First-principles data

We ran OFR2 on TiS3 (titanium sulfide) (#11) (remark: without LO-TO splitting) and found that its top zone-centre optical mode is 547 cm^-1. Experiment gives TiS3 (P21/m) a highest zone-centre phonon of 556 cm⁻¹ (monoclinic, 300 K, Raman spectroscopy).